DFT results

When orthorhombic SnCdPb2S4 (space group Imm2) is calculated with r2SCAN meta-GGA, the volume per atom is 24.7 Å3/atom.
We ran HISS on tetragonal InPd5Zr4 (space group P4/mmm) (uniaxial [110] strain of +2%) and found that its volume per atom is 18.6 Å3/atom.
We ran optPBE-vdW on orthorhombic ZnSnSrSb2 (space group Cmc21) and found that its volume per atom is 30.5 Å3/atom.
We ran DFT (PBEsol) on monoclinic Ni2Pt2CoMn (space group P2/m) and found that its volume per atom is 12.4 Å3/atom.
When MgTi2O4 (space group Fd-3m) (-2.4% uniaxial strain along [111]) is calculated with PET-OMAD-S (machine-learned potential), the volume per atom is 10.6 Å3/atom.
When trigonal NbHf3C2Si2 (space group P3m1) (uniaxial [1-100] strain of +4.5%) is calculated with PET-OMat-S (machine-learned potential), the volume per atom is 15.5 Å3/atom.
We ran PET-OMat-S (machine-learned potential) on hexagonal indium(I) sulfide (In2S) (space group P63/mmc) (remark: doubtful: it relaxed to a cell whose proportions differ from the given one's by over 8%) and found that its volume per atom is 28.5 Å3/atom.
When rhombohedral Pd3SeS5 (space group R3) (+2% equibiaxial strain in (0001)) is calculated with rev-vdW-DF2, the volume per atom is 17.9 Å3/atom.
We ran PET-MAD-S 1.6 (machine-learned potential) on Pd2Ge (space group P4/nmm) (+1.2% biaxial strain in the (001) plane) and found that its volume per atom is 15.7 Å3/atom.
When NiAs-type AlAs (space group P63/mmc) (-1% uniaxial strain along [0001]) is calculated with MACE-MPA-0 (machine-learned potential), the volume per atom is 18.5 Å3/atom. In experiments on unstrained AlAs (F-43m), the volume is 22.67 Å³/atom (diffraction).
When orthorhombic Rh4SmLaSi4 (space group Cmmm) (-1% equibiaxial strain in (010)) is calculated with DFT (PBEsol), the volume per atom is 16.7 Å3/atom.
We ran r2SCAN meta-GGA on cubic CuV3 (space group Pm-3m) and found that its volume per atom is 12.9 Å3/atom.
We ran HSE06 hybrid DFT on orthorhombic TaNb11 (space group Cmmm) (external pressure of 3 GPa) and found that its volume per atom is 17.6 Å3/atom.
When Ti2FePt (space group P4/mmm) is calculated with SevenNet-l3i5 (machine-learned potential) (remark: doubtful: it relaxed to a cell whose proportions differ from the given one's by over 8%), the volume per atom is 14.4 Å3/atom.
We ran PET-MAD-S 1.6+D3(BJ) (machine-learned potential) on trigonal SnZrS2Se2 (space group P3m1) (+2.4% equibiaxial strain in (0001)) and found that its volume per atom is 25.1 Å3/atom.
We ran DFT (PBEsol) on tetragonal PbCa3Se4 (space group I4/mmm) and found that its volume per atom is 26.3 Å3/atom.